beta-Ba(OH)2: theory against experiment

### Volume
| source | value | notes |
|---|---|---|
| r²SCAN+rVV10 | 12.15 Å³/atom | calculated |
| r²SCAN | 12.43 Å³/atom | calculated |
| expt. | 12.40 Å³/atom | 150 K, diffraction |

### Formation energy
| source | value | notes |
|---|---|---|
| r²SCAN | -1.939 eV/atom | calculated |
| r²SCAN+rVV10 | -1.986 eV/atom | calculated |
| expt. | -946.5 kJ/mol, or -1.962 eV per atom | formation enthalpy |

### Density
| source | value | notes |
|---|---|---|
| r²SCAN | 4.58 g/cm³ | calculated |
| r²SCAN+rVV10 | 4.68 g/cm³ | calculated |
| expt. | 4.495 g/cm³ | monoclinic |